1. TiPtSTe<sub>3</sub> [P3m1], neutral antisite platinum on the titanium sublattice (PtTi), 24 atoms/cell: r2SCAN+D3(BJ) mean outward displacement of first-shell atoms from the defect site -0.059 Å, max. displacement of host atoms 0.083 Å
2. Ti<sub>2</sub>PdCu<sub>2</sub> [P4/nmm], (1 1 0) surface, 4.5 Å thick layer: PBEsol density of states within about 0.2 eV of the Fermi energy 0.828 states/eV per atom
3. V<sub>6</sub>W<sub>5</sub>Mo [Immm]: PET-MAD-S 1.6 (machine-learned potential) atomic volume 14.6 Å^3/atom
4. ZrNiGe [P6<sub>3</sub>mc], (10-10) surface, 10.6 Å thick layer: r2SCAN density of states within about 0.2 eV of the Fermi energy 0.622 states/eV per atom
5. GeSi<sub>5</sub>C<sub>6</sub> [Cm], aluminum substituting for silicon (AlSi) (site 4 of 5), 6.67% Al substitution: r2SCAN+D3(BJ) unit cell dimension a 10.96 Å, unit-cell parameter b 3.048 Å, unit-cell parameter c 9.623 Å, mean dopant–neighbour distance over the 4 closest atoms 1.965 Å, change in cell volume per atom 0.863 %
6. NiAs-type magnesium selenide, (10-10) surface, 10.0 Å thick layer: r2SCAN calculated minimum vertical band gap 2.726 eV; vs expt.: bulk MgSe (zinc blende, F-43m): band gap 4.05 eV (300 K)
7. Rb<sub>2</sub>NaZrOF<sub>5</sub> [I4mm], (1 0 0) surface, 9.2 Å thick layer: PBEsol IP 6.31 eV
8. Ti<sub>3</sub>Sn [Pm-3n], neutral antisite titanium on the tin sublattice (TiSn), 32 atoms/cell: r2SCAN mean outward displacement of first-shell atoms from the defect site -0.096 Å, max. displacement of host atoms 0.109 Å
9. Zr<sub>4</sub>NiGa [I422], neutral antisite nickel on the zirconium sublattice (NiZr), 24 atoms/cell: HSEsol density of states within about 0.4 eV of the Fermi energy 0.798 states/eV per atom
10. Fe<sub>6</sub>Ga<sub>2</sub>B [P31m], neutral iron vacancy (VFe) (9-fold site), 27 atoms/cell: r2SCAN mean outward displacement of first-shell atoms from the defect site -0.056 Å, max. displacement of host atoms 0.139 Å
11. Pb<sub>2</sub>SeTe [Pmm2], sulfur substituting for selenium (SSe), site fraction 1/8: HSE06 (remark: doubtful: it includes the strain energy of another functional's geometry) energy of substitution 0.22 eV
12. AgMnSe<sub>2</sub> [P-3m1], (10-10) surface, 6.5 Å thick layer: r2SCAN+rVV10 E<sub>surf</sub> 0.55 J m⁻²
13. Mg2AgInSe4 [Cm], (010) surface, 6.4 Å film: HISS calculated band gap E<sub>g</sub> 2.19 eV
14. HfNbPd [P4/nmm], (100) surface, 6.8 Å film: BEEF-vdW (remark: doubtful: it includes the strain energy of another functional's geometry) E<sub>surf</sub> 2.24 J m⁻²
15. Hf<sub>3</sub>Ge<sub>2</sub> [P4/mbm], tungsten substituting for hafnium (WHf) (6-fold site), site fraction 1/18: r2SCAN energy of substitution 1.82 eV
16. La<sub>2</sub>AgCu<sub>3</sub>Al<sub>4</sub> [P-4m2], neutral aluminum vacancy (VAl) (site 3 of 3), 30-atom simulation cell, with respect to the elemental phases: r2SCAN ΔE<sub>f</sub> 1.55 eV
17. VMo<sub>2</sub> [I4/mmm], (0 0 1) surface, 9.2 Å thick layer: LDA work function Φ 4.44 eV
18. MgLaIrSi<sub>2</sub> [I-4m2], (1 0 0) surface, 8.2 Å thick layer: PBEsol work function Φ 3.65 eV
19. LuPdAs [P31m]: HSE06 calculated E<sub>LUMO</sub> − E<sub>HOMO</sub> 0.070 eV
20. Sr<sub>2</sub>Cu<sub>3</sub>O<sub>5</sub> [Cmmm], (1 0 0) surface, 3.9 Å thick layer: HSE06 (remark: doubtful: it includes the strain energy of another functional's geometry) E<sub>surf</sub> 0.92 J m⁻²
21. SrMgSe<sub>2</sub> [R-3m]: PBEsol atomic volume 24.7 Å^3/atom
22. Cu<sub>10</sub>Al<sub>3</sub>ZnGa<sub>2</sub> [Amm2]: PBEsol average distance between Al and its 12 nearest neighbours 2.651 Å
23. wolframite-type indium orthovanadate [P2/c], germanium substituting for indium (Ge<sub>In</sub>), site fraction 1/4: r2SCAN net spin magnetization integrated over the cell 1 μB, largest local magnetic moment (spin contribution) 0.808 μB
24. InMnGaF<sub>6</sub> [P312]: AM05 largest local magnetic moment (spin contribution) 4.554 μB
25. Zr<sub>3</sub>Zn<sub>3</sub>N [Fd-3m], gold substituting for zinc (AuZn) (12-fold site), site fraction 1/12: HISS density of states within about 0.4 eV of the Fermi energy 0.489 states/eV per atom
26. MnFeS<sub>3</sub> [P2<sub>1</sub>/m], (0 1 0) surface, 11.3 Å thick layer: PBEsol (remark: doubtful) density of states within about 0.2 eV of the Fermi energy 0.645 states/eV per atom, electron spin polarization in an energy window around E<sub>F</sub> -23.41 %, largest local magnetic moment (spin contribution) 2.353 μB
27. MnGaSi [I4/mmm]: HSE06 density of states within about 0.2 eV of the Fermi energy 0.209 states/eV per atom
28. CoPt<sub>2</sub>Ni [Pmm2], (1 1 0) surface, 8.6 Å thick layer: rev-vdW-DF2 (remark: doubtful: it includes the strain energy of another functional's geometry) E<sub>surf</sub> 2.02 J m⁻²
29. Cu2RhSe4 [P2/m], neutral Se vacancy (next to 2 Cu, 1 Rh and 1 Se), 28-atom cell: r2SCAN+D3(BJ) density of states within about 0.4 eV of the Fermi energy 0.440 states/eV per atom
30. φ-AgIn<sub>2</sub>: HSEsol (remark: doubtful) density of states within about 0.4 eV of the Fermi energy 0.306 states/eV per atom
31. Si<sub>4</sub>C [I4<sub>1</sub>/amd]: PBEsol atomic volume 15.6 Å^3/atom
32. CsFe<sub>2</sub>Se<sub>3</sub> [Cmcm]: r2SCAN density of states within about 0.4 eV of the Fermi energy 0.519 states/eV per atom, electron spin polarization in an energy window around E<sub>F</sub> 48.48 %, largest local magnetic moment (spin contribution) 2.321 μB; vs expt.: ordered moment 1.71 μB (for Fe, at 4 K, by neutron diffraction, on a single crystal)